DFT results

Crystal & Space group & System & measured & Theory & Result \\
\hline
AuTe2Cl & Cmcm & +0.5% uniaxial strain along [100] & AuTe2Cl (Cmcm): a = 4.02, b = 11.867, c = 8.773 Å (diffraction, on the paper's own axes) & PBE & a 4.136 angstrom; b-axis length 12.54 angstrom; length of lattice vector c 8.748 angstrom; mass density 7.138 g/cm³; average nearest-neighbour interatomic distance 2.851 angstrom; distance from chlorine to the closest atom in its first coordination shell 3.243 angstrom \\
GeO$_{2}$ & Cc, No. 9 & (001) in-plane biaxial strain of -1.5% & unstrained GeO2 (amorphous): density 3.62 g/cm³ & PBE & a 5.120 angstrom; b-axis length 8.897 angstrom; length of lattice vector c 8.700 angstrom; mass density 3.508 g/cm³; average nearest-neighbour interatomic distance 1.759 angstrom; distance from germanium to the closest atom in its first coordination shell 1.754 angstrom \\